Calculated properties

## A-type Y2O3 (P-3m1, no. 164), -2% biaxial strain in the (10-10) plane
CHGNet 0.3.0 (machine-learned potential) results
remark: without LO-TO splitting
highest zone-center phonon: 504 cm-1
measured: unstrained Y2O3 (Ia-3): highest zone-centre phonon 592 cm⁻¹ (powder, Raman)

## Li8ZrO6 (lithium zirconium oxide) (R-3, no. 148), at 9 GPa
PBEsol results
lattice constant a: 5.316 Å
density: 3.280 g/cm³
mean distance to the nearest neighbour: 1.877 Å
mean distance from the Zr site to its 6 nearest neighbours: 2.085 Å
measured: Li8ZrO6 (R-3) at ambient pressure: density 2.99 g/cm³

## intermetallic Sc3In2Ga3 (P-6m2, no. 187)
PBEsol results
computed band gap: 0.00 eV

## intermetallic TiNbAl6 (C2/m, no. 12), +2% biaxial strain in the (100) plane
WC results
density of states within about 0.2 eV of the Fermi level: 0.353 states/eV per atom

## InS (indium sulfide), two-dimensional (2D) nanosheet, +1.5% uniaxial strain in its plane, at right angles to a shortest lattice vector, other dimensions held
PBE results
remark: without LO-TO splitting
highest zone-center phonon: 274 cm-1

## ZrTiN2 (zirconium titanium nitride) (R-3m, no. 166)
PBEsol results
formation energy: -1.92 eV/atom

## C40 CrSi2
PBE results
bulk modulus: 196 GPa
measured: bulk modulus 172 GPa (single crystal)

## Zr3Ge3N8 (C2)
AM05 results
hole mass (harmonic mean over directions): 0.956 m_e

## ScInGa2O6 (scandium indium gallium oxide) (P-3m1, no. 164)
PBE results
elastic constant C33: 251.0 GPa
elastic constant C44: 93.93 GPa
Poisson's ratio (Hill average): 0.307
longitudinal speed of sound in a polycrystal: 7.025 km/s
transverse speed of sound in a polycrystal: 3.708 km/s
elastic Debye temperature: 542.5 K

## SrPbRu2O6 (strontium lead ruthenium oxide) (Pmma, no. 51), Pmma order with 67% unlike pairs
PBE results
density: 7.851 g/cm³
mean distance to the nearest neighbour: 2.110 Å
lattice constant a: 7.904 Å
lattice constant b: 5.587 Å
lattice constant c: 5.680 Å

## BAs, two-dimensional (2D) nanosheet
HSE06 results
computed band gap: 1.18 eV

## Zn2Cd4SeTe5 (Pmm2), +2.4% biaxial strain in the (010) plane
LDA results
remark: doubtful: the gap is so narrow that the bands may be inverted
electron effective mass: 0.04 m_e

## PbSi2CGe2 (P3m1, no. 156)
r2SCAN+rVV10 results
density of states within about 0.2 eV of the Fermi level: 0.218 states/eV per atom

## Ba2AsNbO6 (P4/mmm, no. 123)
revTPSS results
density of states within about 0.2 eV of the Fermi level: 0.065 states/eV per atom

## In3P2As (P3m1, no. 156)
PBE results
volume: 27.5 Å³/atom

## intermetallic Li3Zn (Fm-3m, no. 225)
PBEsol results
remark: without LO-TO splitting
highest zone-center phonon: 377 cm-1